Computed values

Compound  Space group  System  Method  Remark  Result  observed
W2MoSi6  C222  neutral Mo vacancy, 36-atom cell, from the pure elements  PET-OMat-S (machine-learned potential)  -  defect formation energy 2.80 eV  -
CuGaAsCl (010) surface  Cc  d_slab = 11.8 Å  GGA-PBE  -  calculated band gap 0.85 eV  -
TaZrCu  I4mm  -  r2SCAN+SOC  -  density of electronic states g(E) within roughly 0.2 eV on either side of the Fermi level 0.845 states/eV per atom  -
SnSSe  Pm  atomically thin sheet, thickness of 2 layers  LDA  -  calculated band gap 0.71 eV  SnSSe (alloy, P-3m1): band gap = 1.59 eV (nanostructure, diffuse reflectance)
PdAuSn2  P-3m1  -  GGA-PBE  -  ΔEf -0.35 eV per atom  -
BP  P6_3/mmc  Si incorporated on the P sublattice (SiP), site fraction 1/18  GGA-PBEsol  doubtful: it includes the strain energy of another functional's geometry  substitution energy 1.79 eV  -
WSSe  -  neutral Se on the S site (SeS) in a sheet, supercell of 36 atoms at an in-plane biaxial strain of -1%  GGA-PBE  doubtful  electron affinity χ 3.29 eV  -
In2GaAlO6  R3  Sn incorporated on the Ga sublattice (SnGa), site fraction 1/4  revPBE  doubtful: it includes the strain energy of another functional's geometry  substitution energy 1.45 eV  -
C14 Laves phase KAu2  P63/mmc  (10-10) surface, 5.0 Å film  GGA-PBE  -  mean nearest-neighbor separation 3.066 angstrom; extent of the slab's atomic coordinates along the surface normal 4.137 angstrom; shortest interatomic distance d_min 2.791 angstrom  -
ordered Sc0.5Al0.5N  P3m1  -  HSE  -  calculated band gap 4.39 eV  -
H2CuSO5  P-1  -  PBE+D3(BJ)  -  a-axis length 5.014 angstrom; unit-cell edge length b 5.226 angstrom; unit-cell edge length c 7.646 angstrom  a = 5.028, b = 5.15, c = 7.561 Å (single crystal, 100 K, single-crystal X-ray diffraction, on the paper's own axes)
Ba4F4BrClI2  I4mm  -  PW91  -  electron effective mass 0.50 mₑ  -
SnGe2Sb2Te6  Cm  -  rVV10  -  a-axis length 7.544 angstrom; unit-cell edge length b 4.358 angstrom; unit-cell edge length c 21.95 angstrom  -
BN  P-6m2  atomically thin sheet, thickness of 3 layers  HSE  -  calculated Eg^dir 5.960 eV  BN (hexagonal (h-BN), P63/mmc): smallest direct gap = 6.45 eV (film, doped, 300 K, photocurrent excitation spectroscopy)
corundum-type Ti2O3  R-3c  (0001) surface, 4.7 Å film  r²SCAN  -  density of electronic states g(E) within roughly 0.2 eV on either side of the Fermi level 0.666 states/eV per atom  -
IrCo2Pt  I-4m2  -  GGA-PBE  -  calculated band gap 0.00 eV  -